DFT results

- bismuth cobalt manganese oxide BiCoMn₂O₆ in P2₁/m: r²SCAN+U+rVV10 average volume per atom 10.9 A^3/atom
- copper selenide Cu₅Se₃ in P-3m1: r²SCAN+rVV10 average volume per atom 17.1 A^3/atom
- Mn2TcSi in I4/mmm: r2SCAN average volume per atom 13.2 A^3/atom
- C54 TiSi2 in Fddd: r2SCAN average volume per atom 14.0 A^3/atom [measured: volume = 14.14 Å³/atom (diffraction)]
- Li₈Mn₃Si₄O₁₅ in C2: r²SCAN+U average volume per atom 10.3 A^3/atom
- bismuth gallium oxide BiGa₃O₆ in C2/c: r2SCAN average volume per atom 12.1 A^3/atom
- Sn₂O₄Se in Cm: r²SCAN+rVV10 average volume per atom 14.2 A^3/atom
- LiMnMoO₄F in P-1: r2SCAN average volume per atom 13.3 A^3/atom